Ba1 F6 Ni1 (R-3m), under uniaxial strain of -1% in the [1-100] direction by r2SCAN meta-GGA (remark: without LO-TO splitting) => highest Γ-point phonon frequency 636 cm^-1
Cl1 I4 K5 (Immm) by DFT (PBEsol) => bulk modulus 13 GPa
YMgLaAg (F-43m) by r2SCAN meta-GGA => calculated bandgap 0.0 eV
C2 Nb1 Si1 Ta2 (I4mm) by MACE-MPA-0 (machine-learned potential) => elastic stiffness constant C44 27.87 GPa, Hill-averaged Poisson ratio 0.364, polycrystalline longitudinal elastic wave velocity vl 5.489 km/s, speed of sound (shear waves, polycrystal) 2.541 km/s, θD^el 353.7 K
S5 Se1 Zr3 (R3), ε_biax = +1% in the (0001) plane, all other strains zero by SCAN+rVV10 => calculated minimum vertical band gap 1.644 eV
As3 Ga2 In2 N1 (R3m) by r2SCAN meta-GGA => formation energy -0.1 eV per atom
Cu1 Mo1 Zr2 (P4/mmm), constrained to the Zr2MoAu lattice by r2SCAN meta-GGA => lowest optical phonon frequency at Γ (imaginary shown as negative) 87.75 cm^-1
L12 TiCo3 (Pm-3m), -1.5% biaxial strain in the (001) plane by r2SCAN meta-GGA (remark: doubtful) => density 8.138 g/cm3, mean NN distance 2.498 Å, shortest Ti nearest-neighbour distance 2.498 Å, maximum first-shell Ti–neighbour separation r_max 2.548 Å, strain along the (001) plane normal 2.452 %
CaAg2SeTe (P3m1), on the lattice of SrAg2SeTe by HSE03 => calculated bandgap 1.0 eV
Ag1 Sc1 Y2 (P4mm) by DFT (PBEsol) => elastic stiffness constant C13 48.57 GPa, elastic stiffness constant C33 63.29 GPa, elastic stiffness constant C44 38.38 GPa, directionally averaged bare plasma frequency 3.230 eV, ab-plane unscreened plasma frequency 3.599 eV, ħω_p,c 2.324 eV
Al2 S1 Se2 (C2/m) by r2SCAN meta-GGA => formation energy -1.0 eV per atom
Cd2 Mg4 Se1 Te5 (P1) by r2SCAN meta-GGA => density 4.356 g/cm3, mean NN distance 2.718 Å, cell length a 7.851 Å, length of lattice vector b 7.854 Å, unit-cell parameter c 7.863 Å, average distance between Te and its 4 nearest neighbours 2.806 Å
Al1 Ba1 Ga1 Se4 (P4/nbm) by DFT (PBEsol) => lowest optical phonon frequency at Γ (imaginary shown as negative) 31.96 cm^-1
N2 O1 Ti2 (C2/m) by HSE06 hybrid DFT => average volume per atom 11 Å3/atom
BaPdInGa (R3m) by WC => DOS near EF (about ±0.2 eV) 0.707 states/eV per atom, average band velocity magnitude at EF 4.353 10⁵ m/s
Zr2PdBi3 (P-4m2), on the lattice of Zr2PdSb3 by DFT (PBEsol) => DOS near EF (about ±0.2 eV) 0.593 states/eV per atom
Zn2Al3InO8 (R-3m) by TASK => calculated minimum vertical band gap 4.758 eV
Cu1 Ge1 Ta1 (I4/mmm) by r2SCAN meta-GGA => phonon-limited basal-plane resistivity at 300 K 29.31 μΩ-cm, phonon-limited electrical resistivity ρc at 300 K 26.78 μΩ-cm, electron-phonon interaction constant lambda 0.333, electronic mean free path at T = 300 K 10.72 nm
Cu1 Ni1 Si1 Sr1 (R3m) by DFT (PBEsol) (remark: without LO-TO splitting) => highest Γ-point phonon frequency 355 cm^-1
SrGa2O4 (Pnma) by HSE06 hybrid DFT => calculated bandgap 4.7 eV; vs measured: SrGa2O4 (phase not stated): optical gap 4.7 eV (optical absorption)
zinc-blende InP by BEEF-vdW => average volume per atom 27 Å3/atom; vs measured: volume 25.41 Å³/atom (diffraction)
C1 N2 Ta2 W1 (Cm) by SG4 => formation energy -0.9 eV per atom
InAlO3 (P63/mmc) by DFT-LDA => average volume per atom 11 Å3/atom
Nb3 Rh1 (Pm-3n), ε_biax = +2% in the (111) plane, all other strains zero by HSE06 hybrid DFT (remark: without LO-TO splitting) => highest Γ-point phonon frequency 308 cm^-1